Simulation summary

formula; symmetry; theory; volume [Å³/atom]; measured
Hf2Pt9Zn; P4/mmm, no. 123; r²SCAN; 16; -
Ag14AuZn; Amm2, no. 38; r²SCAN; 17; -
Rb4OIBr; Cmcm, no. 63; r²SCAN+rVV10; 37; -
Rh2Sb; Fm-3m, no. 225; r²SCAN; 18; Rh2Sb (Pnma): volume = 15.89 Å³/atom (diffraction)
TaMoZn4; F-43m; r²SCAN; 14; -
RbK4CuAs2; P6_3/mmc, no. 194; r²SCAN+rVV10; 33; -
PbPt(SO4)2; C2/m, no. 12; r²SCAN; 15; -
Ba3Au4In4; I-43m, no. 217; r²SCAN; 30; -
CePmO2Te; I4mm, no. 107; r²SCAN; 21; -
Pd4AuZn5; P4/mmm, no. 123; r²SCAN; 14; -
C10H8Br2Cl2CuN2; P2_1/c, no. 14; r²SCAN+rVV10; 13; -
Zr2Pd2Cu; P4/mbm; r²SCAN; 18; -
SnGe2F6; C2/c, no. 15; r²SCAN+rVV10; 16; -
Ra6BiBr8; R-3, no. 148; r²SCAN+rVV10; 43; -
ErZnAsO; P4/nmm, no. 129; r²SCAN; 17; -
Y4GaS3; I4/mmm, no. 139; r²SCAN; 22; -
SmTb2YN4; P2/m; r²SCAN; 15; -
SrCoRuSi2; I-4m2, no. 119; r²SCAN; 17; -
Ba2IrN; I-42d, no. 122; r²SCAN+rVV10; 30; -
Sr2AgSi2; C2/m, no. 12; r²SCAN; 26; -
ordered La3Mg0.5Zn1.5; P2_1/m, no. 11; r²SCAN; 29; -
SrCa2Zn; Pnma, no. 62; r²SCAN; 37; -
Fe9(PO4)8; P-1, no. 2; r²SCAN+U; 13; -
Ca2Al3Si4; Cmc2_1, no. 36; r²SCAN; 19; -